r2SCAN50 gives SiP (space group P-3m1) a calculated band gap of 3.06 eV. When SiP (Cmc21) is measured, the band gap is 1.71 eV.
GFN1-xTB (tight binding) gives Ge6 Si1 Sn1 (space group P3m1, #156) (at 0.5 GPa) (remark: without LO-TO splitting) a highest zone-center phonon of 314 cm-1.